* SnGeO4 [P21/c]: GGA-PBEsol average volume per atom 9.9 Å^3/atom
* In4AsP3 [P-43m]: GGA-PBE average volume per atom 27.2 Å^3/atom
* rhombohedral Cs3RbLi2In2Cl12 [R3m]: r²SCAN average volume per atom 27.8 Å^3/atom
* orthorhombic Cs2SiCl3F3 [Fmm2]: SevenNet-l3i5 (machine-learned potential) average volume per atom 27.4 Å^3/atom
* monoclinic Si2Se3S [Cm]: PET-OMAD-S+D3(BJ) (machine-learned potential) average volume per atom 24.2 Å^3/atom
* cubic CsInF3 [Fm-3m]: DFT-LDA average volume per atom 19.1 Å^3/atom
* triclinic Li4H4SeSO10 [P1]: GGA-PBEsol average volume per atom 10.7 Å^3/atom
* Si2N2O [Cmc21]: PBEsol+D3 average volume per atom 11.7 Å^3/atom; vs expt.: volume = 11.81 Å³/atom (diffraction)